DFT results

Compound, Symmetry, Case, experimental value, Functional, Remark, Result
rubidium hexafluorotitanate(IV), "P-3m1, #164", using the Rb2HfF6 cell parameters, -, PBE, -, theoretical lowest direct band-gap energy E_dir 4.819 eV
LaSc, "P4/mmm, #123", -, -, PBEsol, -, unit-cell parameter a 3.621 Å; cell length c 4.371 Å; density 5.328 g/cm3; average nearest-neighbor distance 3.366 Å; shortest center-to-vertex distance in the La coordination polyhedron 3.366 Å; distance from lanthanum to the furthest atom in its first coordination sphere 3.621 Å
LiBaAs, P-6m2, "+2.4% biaxial strain in the (0001) plane, other dimensions held", -, PBE, without LO-TO splitting, highest optical phonon frequency at Γ 307 cm-1
LaNbS4, "Cm, #8", -, -, LDA, doubtful: it includes the strain energy of another functional's geometry, formation enthalpy -1.26 eV per atom
PtPdNi2, "I4/mmm, #139", using the CoPdNi2 cell parameters, -, SCAN, -, mean density of states in a window of roughly ±0.2 eV centred on E_F 1.033 states/eV per atom; average v_F 3.453 10⁵ m/s; degree of spin polarisation around E_F -65.38 %; largest on-site spin moment 0.890 μB
rutile vanadium(IV) oxide, -, biaxially strained by +2.4% in the (001) plane, -, rev-vdW-DF2, -, mean density of states in a window of roughly ±0.2 eV centred on E_F 0.578 states/eV per atom; degree of spin polarisation around E_F 85.33 %; largest on-site spin moment 1.021 μB
rhenium ditelluride, "Pa-3, #205", -, -, rev-vdW-DF2, -, wavenumber of the lowest-lying optical phonon at the Brillouin zone centre (negative if imaginary) 35.71 cm-1
CuSbTe2, Pmn21, -, -, LDA, -, mean density of states in a window of roughly ±0.2 eV centred on E_F 0.550 states/eV per atom
Cd6SeS2Te3, P31m, -, -, SevenNet-0 (machine-learned potential), -, wavenumber of the lowest-lying optical phonon at the Brillouin zone centre (negative if imaginary) 34.64 cm-1
FePtPd6, "Cmcm, #63", -, -, PBE, -, atomic volume 15.1 Å^3/atom
zirconium(IV) selenide, -, isolated sheet, -, LDA, -, average in-plane Young's modulus of the sheet 66.17 N/m
α-cobaltous iodide, -, -, -, PBEsol, not the ground state, mean density of states in a window of roughly ±0.2 eV centred on E_F 2.103 states/eV per atom; average v_F 0.734 10⁵ m/s; degree of spin polarisation around E_F -68.17 %; largest on-site spin moment 2.185 μB
CaRuO2Se, "P4/mmm, #123", under an applied pressure of 15 GPa, -, PBEsol, -, mean density of states in a window of roughly ±0.2 eV centred on E_F 0.496 states/eV per atom
PtCu, Pm-3m, -, -, PBE, doubtful: it includes the strain energy of another functional's geometry, E − E(P3m1) 11.95 meV per atom
ordered InP0.25As0.75, "R3m, #160", -1.2% strain applied along the [11-20] axis, -, PBEsol, -, theoretical band gap 0.00 eV
ScInBi2O6, "R3, #146", "[0001], [11-20] shear strain component = +6.75%", -, LDA, -, theoretical lowest direct band-gap energy E_dir 3.158 eV
tetragonal BaTiO3, P4mm, +1% uniaxial strain along [100], BaTiO3 (P4mm): electron mass = 6.5 m_e (n-type), GLLB-SC, -, conduction-band effective mass 0.83 m_0
Tl3CrF6, Fm-3m, -, -, PBE+U, -, formation enthalpy -2.46 eV per atom
AlB2-type vanadium diboride, "P6/mmm, #191", -, formation enthalpy = -203.67 kJ/mol (298 K), r2SCAN, -, formation enthalpy -0.77 eV per atom
NiInSi, "I4mm, #107", -, -, PET-OMat-S (machine-learned potential), -, formation enthalpy 0.04 eV per atom
ScNbC2, R-3m, "+1% biaxial strain in the (0001) plane, other dimensions held", -, PBE, -, average nearest-neighbor distance 2.269 Å; shortest center-to-vertex distance in the C coordination polyhedron 2.247 Å; distance from carbon to the furthest atom in its first coordination sphere 2.336 Å
palladium, "Im-3m, #229", -, Pd (Fm-3m): volume = 14.75 Å³/atom (diffraction), PBE, -, atomic volume 15.4 Å^3/atom
ordered RuGe0.5Si0.5, "P21/m, #11", -, -, PBEsol, -, formation enthalpy -0.43 eV per atom
omega-phase titanium, -, biaxially strained by -1.6% in the (11-20) plane, -, MACE-MPA-0 (machine-learned potential), -, E_strained − E_unstrained 5.963 meV per atom; average in-plane stress (tensile positive) -3.530 GPa
TiZr2O6, "I4/mmm, #139", -, -, PBE, -, formation enthalpy -3.15 eV per atom
Ti3Co2SiP2, "Cmcm, #63", -, -, PBE, -, unit-cell parameter a 3.628 Å; unit cell dimension b 9.592 Å; cell length c 12.01 Å
Co6PtNi, P4/mmm, -, -, EAM (force field), -, wavenumber of the lowest-lying optical phonon at the Brillouin zone centre (negative if imaginary) 110.3 cm-1
WRu2Co, P4/mmm, -, -, PBEsol, -, mean density of states in a window of roughly ±0.2 eV centred on E_F 0.827 states/eV per atom; average v_F 3.994 10⁵ m/s
CoNi3Si4, "Pm, #6", under an applied pressure of 8 GPa, -, r2SCAN, -, mean density of states in a window of roughly ±0.2 eV centred on E_F 0.266 states/eV per atom
Au2Bi, P63/mmc, -, -, r2SCAN, -, formation enthalpy 0.17 eV per atom
Nb2W3C2N3, "Pm, #6", -, -, SevenNet-l3i5 (machine-learned potential), -, formation enthalpy -0.44 eV per atom
WCrS2Se2, "P3m1, #156", "[11-20], [0001] shear strain component = +2.25%", -, GW (G0W0 from PBEsol), -, theoretical band gap 0.76 eV